Within DFT (PBE), RhPd (P-6m2, #187) is found to have an atomic volume of 14.8 Å³/atom.

AlIn2GaAs4 (P-42m, #111) was studied in DFT (PBEsol), where its atomic volume equals 25.4 Å³/atom.

TiIrSi2 (Pmn21) was studied in DFT (PBE), where its atomic volume equals 14.3 Å³/atom.

Within PBE+D3(BJ), CdZnO2 (P-4m2, #115) is found to have an atomic volume of 14.2 Å³/atom.

Within DFT (PBEsol), TiP-type HfAs is found to have an atomic volume of 19.3 Å³/atom.

TlBiS2 (thallium bismuth sulfide) (R-3m, #166) was studied in MACE-MPA-0 (machine-learned potential), where its atomic volume equals 28.1 Å³/atom. Measurements on it find a volume of 26.59 Å³/atom (295 K, diffraction).

TaVN (P4/nmm, #129) was studied in DFT (PBEsol), where its atomic volume equals 11.4 Å³/atom.

Within DFT (PBEsol), α-cristobalite SiO2 (P41212) is found to have an atomic volume of 14.6 Å³/atom. In experiments on SiO2 (P41212), the volume is 14.35 Å³/atom (diffraction).

TiNbGe2Si2 (C2, #5) was studied in DFT (PBE), where its atomic volume equals 15.4 Å³/atom.

Within r2SCAN meta-GGA, RuB2 (ruthenium diboride) (Pmmn, #59) is found to have an atomic volume of 9.0 Å³/atom. Measurements on it find a volume of 8.97 Å³/atom (diffraction).

CoNi4Si10 (C2/m) was studied in vdW-DF2, where its atomic volume equals 14.5 Å³/atom.

Within DFT (PBE), Ni4CuAuIn6 (Immm, #71) is found to have an atomic volume of 18.8 Å³/atom.

Ti2NbCN2 (Imm2, #44) was studied in DFT (PBEsol), where its atomic volume equals 9.9 Å³/atom.

Within rev-vdW-DF2, PbSnO2 (Pmma) is found to have an atomic volume of 19.4 Å³/atom.

Sr3Cd2InAl6Sb3 (P31m, #157) was studied in DFT (PBEsol), where its atomic volume equals 27.2 Å³/atom.

Within r2SCAN meta-GGA, SiC (silicon carbide) (Imm2, #44) is found to have an atomic volume of 11.3 Å³/atom. Measurements on SiC (R3m) find a volume of 10.34 Å³/atom (diffraction).

Within DFT (PBEsol), Cd2SSe (P3m1, #156) is found to have an atomic volume of 26.5 Å³/atom.

Within DFT (PBE), hexagonal silver oxide is found to have an atomic volume of 14.7 Å³/atom. Experimentally, Ag2O (Pn-3m) has a volume of 17.98 Å³/atom (diffraction).

Within PET-OMat-S (machine-learned potential), Cs2PbGeI4Br2 (I4/mmm) is found to have an atomic volume of 44.8 Å³/atom.

Within DFT-LDA, Ga3AlO6 (R3, #146) is found to have an atomic volume of 9.2 Å³/atom.

Within DFT (PBE), YNb2V4Sn6 (C222, #21) is found to have an atomic volume of 19.7 Å³/atom.

Within LAK, AlInB2O6 (R-3) is found to have an atomic volume of 9.3 Å³/atom.

SnGeS2Se2 (Pm, #6) was studied in DFT-LDA, where its atomic volume equals 22.0 Å³/atom.

CdSnO3 (cadmium metastannate) (C2/m, #12) was studied in DFT (PBE), where its atomic volume equals 14.6 Å³/atom.

AlBN2 (Pmc21, #26) was studied in MACE-MPA-0 (machine-learned potential), where its atomic volume equals 8.1 Å³/atom.

Within PBE+D3(BJ), CdCl2 (cadmium chloride) (R-3m, #166) is found to have an atomic volume of 25.0 Å³/atom. Measurements on it find a volume of 24.94 Å³/atom (diffraction).

YNbO4 (yttrium niobate) (P2/c, #13) was studied in revPBE, where its atomic volume equals 12.7 Å³/atom. In the lab, YNbO4 (C2/c) shows a volume of 12.22 Å³/atom (diffraction).

Zr6CO (P312) was studied in r2SCAN meta-GGA, where its atomic volume equals 18.6 Å³/atom.

Within DFT (PBE), AlIn5WO12 (P1, #1) is found to have an atomic volume of 12.3 Å³/atom.

InAlN2 (P3m1, #156) was studied in PW91, where its atomic volume equals 13.4 Å³/atom.

Within DFT (PBEsol), Zn2Cd3S4Te (I-4m2, #119) is found to have an atomic volume of 24.0 Å³/atom.

α-tellurium monoiodide (P-1, #2) was studied in MACE-MPA-0+D3(BJ) (machine-learned potential), where its atomic volume equals 37.9 Å³/atom. Experiment gives it a volume of 38.50 Å³/atom (diffraction).